rutile GeO2(1 1 0) slab, 6.3 Å film
functional: AM05
electron affinity: 6.09 eV

HfZrO4 (I-4m2), (100) surface, 4.0 Å film
functional: GGA-PBEsol
electron affinity: 2.83 eV

BiSbTe3 (#160), atomically thin sheet, 2 layers
functional: PBE+D3(BJ)
remark: doubtful
electron affinity: 4.39 eV

baddeleyite (O2Zr), (1 0 0) surface, 15.2 Å film
functional: GGA-PBEsol
electron affinity: 3.86 eV
expt.: O2Zr (phase not stated): electron affinity 2.4 eV

S5Sb8Se6Te, atomically thin sheet
functional: LDA
electron affinity: 4.69 eV

Sr2PdO3, (001) film, about 13 Å thick, with Ba for the outermost Sr
functional: optB88-vdW
electron affinity: 1.89 eV

β-Ga2O3 (C2/m), (100) surface, 6.1 Å film
functional: GGA-PBE
electron affinity: 4.98 eV
expt.: electron affinity 4 eV (single crystal, (100) face, photoemission spectroscopy)

MgCd2ZnS4 (P3m1), (11-20) surface, 10.0 Å film
functional: HSE
electron affinity: 3.49 eV

Se2W, atomically thin sheet
functional: GGA-PBE
electron affinity: 3.47 eV

Ce2O3, (0001) surface slab, about 12 Å thick, with S for the outermost O
functional: r²SCAN
electron affinity: 5.68 eV

BiSbSe2Te (#166), atomically thin sheet, 3 layers
functional: LDA
electron affinity: 5.10 eV

Pb3S2Se(1 1 0) slab (#139), 11.9 Å film
functional: GGA-PBEsol
electron affinity: 3.40 eV